We ran DFT (r2SCAN) on Cs$_2$BiClF$_4$ in P4/mmm and found that its cell volume per atom is 22.6 Å^3/atom. When S in R-3 is calculated with rev-vdW-DF2, the cell volume per atom is 22.8 Å^3/atom. When it is measured, the volume is 23.56 Å³/atom (183 K, diffraction). When calcium metaborate (CaB$_2$O$_4$) in P2$_1$/c is calculated with DFT (r2SCAN), the cell volume per atom is 9.2 Å^3/atom. Measurements on CaB2O4 (Pccn) find a volume of 10.35 Å³/atom (diffraction). We ran DFT (r2SCAN) on FeSnGe in P4/mbm and found that its cell volume per atom is 16.9 Å^3/atom.